With DFT (PBEsol), we obtain for ScRu3B2 (space group P6/mmm) (on the lattice of LuRu3B2) a D(E) averaged from about 0.2 eV below to about 0.2 eV above EF of 0.622 states/eV per atom, an isotropically averaged Drude plasma energy of 4.468 eV, an in-plane Drude plasma frequency of 3.752 eV, an unscreened plasma frequency along c of 5.633 eV, a product of resistivity and electron mean free path, averaged over directions of 11.26 10⁻¹⁶ Ω m² and a basal-plane resistivity scaling figure of merit (ρ0λ) of 13.62 10⁻¹⁶ Ω m².

With DFT (PBEsol), we obtain for K₆H₄IBr (space group C2/m, No. 12) a polycrystalline shear modulus in the Voigt-Reuss-Hill approximation of 8.22 GPa, a Young's modulus (Voigt–Reuss–Hill average) of 20.36 GPa, a polycrystalline Poisson's ratio ν (Hill average) of 0.238, a longitudinal acoustic velocity (polycrystalline average) of 3.286 km s⁻¹ and a transverse elastic wave velocity in the polycrystal of 1.925 km s⁻¹.

Calculations on HfCuSn (space group P63mc) with DFT (PBEsol) yield a D(E) averaged from about 0.2 eV below to about 0.2 eV above EF of 0.382 states/eV per atom.

Calculations on calcium telluride (space group P6₃/mmc, No. 194) (pressure: 1.5 GPa, input prototype: NiAs) with QSGW yield a calculated energy gap of 3.39 eV. In the lab, CaTe (Fm-3m) at ambient pressure shows an optical gap of 4.1 eV.

Calculations on Hg₂PbMgS₄ (space group I4̄2m, No. 121) with HISS yield a calculated minimum direct energy gap of 2.747 eV, a harmonic mean of the directional hole effective masses of 0.747 m0, a polycrystalline shear modulus in the Voigt-Reuss-Hill approximation of 7.06 GPa, a Young's modulus (Voigt–Reuss–Hill average) of 20.33 GPa, an elastic tensor component C11 of 70.89 GPa and an elastic tensor component C12 of 54.28 GPa.

Calculations on AgCuZn4 (space group P4/mmm) with DFT (r2SCAN) yield a D(E) averaged from about 0.2 eV below to about 0.2 eV above EF of 0.322 states/eV per atom.

Calculations on Sr₃AsIBr₂ (space group P4/mmm, No. 123) with HSEsol yield a calculated energy gap of 1.88 eV.

With hybrid DFT (HSE06), we obtain for InPt₄Ba (space group F4̄3m, No. 216) a bulk modulus K of 136 GPa.

With DFT (PBEsol), we obtain for B₂PAs (space group P4̄m2, No. 115) (uniaxial strain ε = -1.2% along [100]) an atomic volume of 12.4 Å^3/atom.

With BLYP, we obtain for AgZrIn (space group P6₃/mmc, No. 194) (constrained to the MgZrAg lattice) a D(E) averaged from about 0.2 eV below to about 0.2 eV above EF of 0.807 states/eV per atom.

With hybrid DFT (HSE06), we obtain for SnNiPd (space group P4/nmm, No. 129) a lowest zone-centre optic mode frequency (negative when imaginary) of 58.38 1/cm.

With DFT (r2SCAN), we obtain for SnCdAg₂S₄ (space group Pm, No. 6) (+4.5% uniaxial deformation along [100], cell otherwise fixed) a calculated energy gap of 0.00 eV.

With r2SCAN+SOC, we obtain for TiNbSb (space group I4mm) a formation energy from the elements of -0.38 eV per atom.

Calculations on GaInMg₂Ag₄ (space group P4/mmm, No. 123) with PET-OMat-S (machine-learned potential) yield a formation energy from the elements of -0.16 eV per atom.

With TM, we obtain for AlCuRu₂ (space group Pmmm, No. 47) (constrained to the Pt₂CuAl lattice) a D(E) averaged from about 0.2 eV below to about 0.2 eV above EF of 1.421 states/eV per atom and a mean Fermi speed of 2.941 10⁵ m/s.

Calculations on InGaTe3 (space group Cmc21) with r2SCAN+D3(BJ) yield an atomic volume of 32.2 Å^3/atom.